DFT results

Crystal	Symmetry	System	Method	Remark	Result	measured
orthorhombic As<sub>2</sub>O<sub>5</sub>	-	-	HSE06	-	calculated least direct gap 3.82 eV	-
InI	Cmcm	-	BLYP	it relaxed far from the starting structure	formation energy -0.65 eV/atom	formation enthalpy = -116 kJ/mol (orthorhombic)
kagome-staircase Ni<sub>3</sub>V<sub>2</sub>O<sub>8</sub>	-	-	revPBE+D3	D3 may have made this false	calculated least direct gap 1.08 eV	band gap = 2.35 eV (Kagome staircase, commensurate antiferromagnetic state, single crystal, 1.6 K, optical absorption)
CeNiC<sub>2</sub>	Amm2	-	RPBE	-	bulk modulus 126 GPa	-
Ni3(BO3)2	Pnnm	-	r2SCAN	in its own antiferromagnetic order	magnetic moment 0.00 μB/atom	-
half-Heusler HfPdSn	F-43m	-	MS2	-	lattice constant a 6.281 Å	a = 6.299 Å (diffraction)
sillenite Bi<sub>12</sub>TiO<sub>20</sub>	-	on the r2SCAN structure	LC-ωPBE	-	calculated least direct gap 8.77 eV	-
GdIr<sub>2</sub>	Fd-3m	-	rev-vdW-DF2	-	magnetic moment 2.34 μB/atom	saturation moment per atom = 2.28 μB (cubic Laves)
monoclinic KYbW<sub>2</sub>O<sub>8</sub>	-	-	HSE06+D3	-	formation energy -2.52 eV/atom	-
CeSn3	Pm-3m	-	optB88-vdW	-	elastic constant C33 85.2 GPa; elastic constant C44 38.9 GPa; elastic constant C66 38.9 GPa	-
stannite-type Cu<sub>2</sub>CdSnSe<sub>4</sub>	-	on the r2SCAN structure	HSE06	-	calculated band gap 0.58 eV	band gap = 0.96 eV (tetragonal)
W10O29	P2/m	-	PBEsol	-	volume 13.8 Å³/atom	volume = 13.67 Å³/atom (diffraction)
CuAl2-type Mn<sub>2</sub>B	-	-	revPBE+D3	-	lattice constant a 5.019 Å; lattice constant c 4.097 Å	a = 5.148, c = 4.208 Å (CuAl2 type, X-ray diffraction)
V<sub>6</sub>O<sub>13</sub>	C2/m	-	PBE	-	isotropic shear modulus 64.1 GPa; isotropic Young's modulus 170 GPa; isotropic Poisson's ratio 0.324; elastic constant C11 280 GPa; elastic constant C12 159 GPa; elastic constant C13 93.9 GPa	-
NaAl<sub>11</sub>O<sub>17</sub>	P6<sub>3</sub>/mmc	-	RPBE	-	isotropic shear modulus 67.2 GPa; isotropic Young's modulus 174 GPa; isotropic Poisson's ratio 0.297; elastic constant C11 298 GPa; elastic constant C12 119 GPa; elastic constant C13 58.7 GPa	Young's modulus = 210 GPa (β-Al2O3), Poisson's ratio = 0.25 (β-Al2O3), C11 = 338 GPa (beta alumina, single crystal, inelastic neutron scattering), C12 = 136 GPa (beta alumina, single crystal, optical interferometry)
BaMn<sub>2</sub>As<sub>2</sub>	I4/mmm	-	r2SCAN	-	formation energy -0.98 eV/atom	-
Li<sub>2</sub>SO<sub>4</sub>·H<sub>2</sub>O	P2<sub>1</sub>	-	PBE+D3	-	formation energy -1.69 eV/atom	formation enthalpy = -414.2 kcal/mol for Li2SO4(H2O) (298 K)
rock salt CaO	-	-	AM05	-	TO phonon at Γ 263 cm⁻¹	zone-centre TO phonon = 295 cm⁻¹
zinc blende InP	F-43m	-	HSE06+D3	-	formation energy -0.29 eV/atom	formation enthalpy = -88.7 kJ/mol (298 K)
rock salt CsF	-	-	PBE	-	static dielectric constant 11.1	static permittivity = 8.22 (NaCl structure, 350 K)
Nb3Au	Pm-3n	-	rVV10	-	volume 18.4 Å³/atom	volume = 17.73 Å³/atom (diffraction)
K<sub>2</sub>EuSiSe<sub>5</sub>	P2<sub>1</sub>/c	-	BLYP	-	formation energy -1.12 eV/atom	-
BaZnF<sub>4</sub>	Cmc2<sub>1</sub>	-	SCAN, Reuss's bound, as under hydrostatic pressure	-	bulk modulus 59 GPa	-
K<sub>2</sub>O<sub>2</sub>	Cmce	-	r2SCAN+rVV10	-	lattice constant a 6.662 Å; lattice constant b 6.911 Å; lattice constant c 6.399 Å	a = 6.736, b = 7.001, c = 6.479 Å (diffraction, on the paper's own axes)
KAg2SbS3	P-1	on the r2SCAN structure	B3LYP	-	calculated band gap 3.01 eV	-
AgAsSe<sub>2</sub>	R-3m	-	optB88-vdW	-	lattice constant a 3.933 Å; lattice constant c 19.623 Å	a = 3.915, c = 20.376 Å (diffraction)
GaBr<sub>3</sub>	P2<sub>1</sub>/c	-	PBE0	-	calculated band gap 5.59 eV	-
K2AgVS4	Fddd	on the r2SCAN+rVV10 structure	G0W0 and the Bethe-Salpeter equation, for the lowest exciton, which may be dark or indirect	-	calculated optical gap 1.75 eV	-
hcp Tm	-	-	OFR2	-	bulk modulus 48 GPa	bulk modulus = 44.5 GPa (hexagonal)
wurtz-stannite Li<sub>2</sub>CdGeS<sub>4</sub>	-	-	r2SCAN+D4	-	lattice constant a 7.749 Å; lattice constant b 6.809 Å; lattice constant c 6.373 Å	a = 7.737, b = 6.85, c = 6.369 Å (296 K, diffraction, on the paper's own axes)
defect chalcopyrite HgGa<sub>2</sub>Se<sub>4</sub>	-	-	B3LYP	-	formation energy -0.58 eV/atom	-
mullite-type BiMn<sub>2</sub>O<sub>5</sub>	-	-	HSE06	-	bulk modulus 140 GPa	bulk modulus = 138 GPa (synchrotron powder XRD in diamond anvil cell)